First-principles data

When YCuSiSe4 (I-4, tetragonal) is calculated with r²SCAN+rVV10, the volume is 22.8 Å³/atom.
When Rb2NiP2 (Cmcm, orthorhombic) is calculated with r2SCAN, the volume is 27.8 Å³/atom.
We ran r2SCAN on CaBeH4 (I4_1/a, tetragonal) and found that its volume is 9.3 Å³/atom.
We ran r2SCAN on KNaSeF6 (P2_1/m, monoclinic) and found that its volume is 16.5 Å³/atom.
We ran r2SCAN on K2ReMnH6 (Fm-3m, cubic) and found that its volume is 11.7 Å³/atom.
When KCaP (P6_3/mmc, hexagonal) is calculated with HSEsol, the volume is 24.6 Å³/atom.
When Li2Yb8O9 (P-31m) is calculated with r2SCAN, the volume is 12.9 Å³/atom.
We ran r²SCAN+rVV10 on Rb2MgNiCl6 (P4/mmm, tetragonal) and found that its volume is 23.4 Å³/atom.
We ran r²SCAN+U on AgFeIn4O8 (F-43m, cubic) and found that its volume is 13.4 Å³/atom.
When NaMoO3 (R-3, rhombohedral) is calculated with r2SCAN, the volume is 12.6 Å³/atom.
When Pt3B (Imma, orthorhombic) is calculated with r2SCAN, the volume is 13.7 Å³/atom.
We ran PBE on YAl (Cmcm, orthorhombic) and found that its volume is 24.8 Å³/atom.
When GdMg2 (P6/mmm, hexagonal) is calculated with PBE, the volume is 26.5 Å³/atom. Experimentally, GdMg2 (Fd-3m) has a volume of 26.04 Å³/atom (diffraction).
We ran r²SCAN+rVV10 on Ag2PbSnI6 (R3) and found that its volume is 37.9 Å³/atom.
We ran r²SCAN+rVV10 on Na2CdSe2 (P2/m, monoclinic) and found that its volume is 24.9 Å³/atom.
When ordered Rb0.5K0.5NbO3 (Imm2, orthorhombic) is calculated with HSE06, the volume is 13.4 Å³/atom.